DFT results

DFT-r2SCAN run on CaMg4O5(10-17) surface (R-3m) finished: γ_surf = 1.08 J m⁻²
r²SCAN+rVV10 run on CaB6 (Pm-3m) finished: atomic volume = 10.1 Å3/atom; vs observed: volume 10.17 Å³/atom (diffraction)
DFT-r2SCAN run on B2CdNi3 (P6222) finished: calculated E_gap = 0.00 eV
r²SCAN+rVV10 run on NaSbTa2 (P4/nmm) finished: E_f = -0.20 eV per atom
DFT-r2SCAN run on NaO (R-3m) finished: shear elastic modulus = 20 GPa, elastic modulus (E) = 54 GPa
DFT-r2SCAN run on Ge2Ir2Lu(103) surface (P4/nmm) finished: WF = 4.46 eV
DFT-HSE06 run on Hf2O9Ta2 (Ima2) finished: calculated smallest direct gap = 4.25 eV
derived from a search for surface states (r²SCAN) run on H2Ra (Fm-3m) finished: semilocal E_g(surface)/E_g(bulk) = 97 %
DFT-r2SCAN run on Hf3Lu2Si4 (Pnma) finished: net magnetic moment μ = 0.00 μB/atom
DFT-HSE06 run on HfO7Ta2 (Ima2) finished: calculated E_gap = 4.46 eV
DFT-r2SCAN run on Li2N8Sc2Zr5 (P3m1) finished: compression modulus = 201 GPa
DFT-r2SCAN run on BaPb3Co5Mn3F24 (P1), (01-1) surface finished: γ_surf = 0.55 J m⁻²
r²SCAN+rVV10 run on NiPtTe4 (P2/m) finished: density = 8.89 g/cm^3, energy above the lowest-energy combination of other phases = 10 meV per atom, crystal binding energy relative to isolated atoms = 3.83 eV per atom, D(E_F) = 0.49 per eV per atom
DFT-r2SCAN run on Ga2Pt3Si4(010) surface (Pmmn) finished: γ_surf = 1.17 J m⁻²
DFT-HSE06 run on LiZnAlAs2 (P-4m2) finished: calculated smallest direct gap = 1.59 eV, calculated band gap in the presence of spin-orbit coupling = 1.49 eV
DFT-r2SCAN run on B2PrPt6 (P6/mmm) finished: E_f = -0.68 eV per atom
r²SCAN+rVV10 run on AsKMo2O12V2 (P212121) finished: E_f = -2.17 eV per atom
r²SCAN+rVV10 run on Ba3GeO (R-3c) finished: average surface energy of the equilibrium crystal shape = 0.62 J m⁻², percentage area of the main crystallographic form in the equilibrium habit = 50 %, particle flatness (Wulff model) = 1.08, elongation of the Wulff polyhedron = 1, sphericity Ψ of the equilibrium particle shape = 0.93, formation energy of a 5 nm nanoparticle = -1.408 eV per atom
DFT-r2SCAN run on C3Eu4MgP2 (C2) finished: density = 5.95 g/cm^3, energy above the lowest-energy combination of other phases = 104 meV per atom, crystal binding energy relative to isolated atoms = 4.67 eV per atom, D(E_F) = 0.29 per eV per atom
DFT-r2SCAN run on YOsIr (Amm2) finished: E_f = -0.60 eV per atom
DFT-r2SCAN run on Ca2Ga2LaO8Y (Pmc21) finished: net magnetic moment μ = 0.00 μB/atom
r²SCAN+U run on O4V2Zn (I41/a) finished: density = 5.16 g/cm^3, energy above the lowest-energy combination of other phases = -46 meV per atom; vs observed: O4V2Zn (Fd-3m): density 5100 kg/m³
DFT-r2SCAN run on Ba25F54Pb (Imm2), interstitial Ag atom (Ag_i) finished: Ag–host binding energy for a single guest atom = 1.22 eV, volume occupied by a single inserted Ag atom = -13.5 Å^3, ΔM_tot of the cell on adding one Ag atom = 1 μ_B
DFT-r2SCAN run on Ba2LuZrHO5 (Pmc21) finished: shear elastic modulus = 73 GPa, elastic modulus (E) = 183 GPa